Computed values

[vdW-DF2, Reuss's bound, as under hydrostatic pressure] rhombohedral Bi2Se3 [#166]: bulk modulus B_0 = 23 GPa; vs experimental value: bulk modulus 53 GPa (rhombohedral tetradymite, 300 K, high-pressure powder XRD)
[HSEsol] CaTaO2N [Pmc21]: ΔH_f = -2.58 eV atom⁻¹